MnCo2H3 [I41/amd] by DFT (r2SCAN) → mean atomic volume 7 A^3/atom
Co₃Na₃Te₂O₁₂ [P1̄] by r²SCAN+rVV10 → mean atomic volume 10 A^3/atom
LaBaAgTe₃ [Cmcm] by DFT (r2SCAN) → mean atomic volume 35 A^3/atom
Al₂ZnLi₂S₅ [P2₁] by r²SCANh → mean atomic volume 20 A^3/atom
AsF₃ [R3c] by r²SCAN+D4 → mean atomic volume 17 A^3/atom
Sn₄MgS₈ [F4̄3m] by DFT (r2SCAN) → mean atomic volume 24 A^3/atom
OsNaO₃ [P2₁/m], no spin by DFT (r2SCAN) → mean atomic volume 11 A^3/atom
EuIrAl4Si2 [P4/mmm] by DFT (r2SCAN) → mean atomic volume 18 A^3/atom [experimental value: volume 18.18 Å³/atom (295 K, diffraction)]
Y3GaGe [Pnma] by DFT (r2SCAN) → mean atomic volume 25 A^3/atom
alpha-SnS [Pnma] by r²SCAN+rVV10 → mean atomic volume 25 A^3/atom [experimental value: volume 24.19 Å³/atom (diffraction)]
PdKBr₃ [Pnma] by DFT (r2SCAN) → mean atomic volume 28 A^3/atom
BiCaLi [P6₃/mmc] by DFT (r2SCAN) → mean atomic volume 26 A^3/atom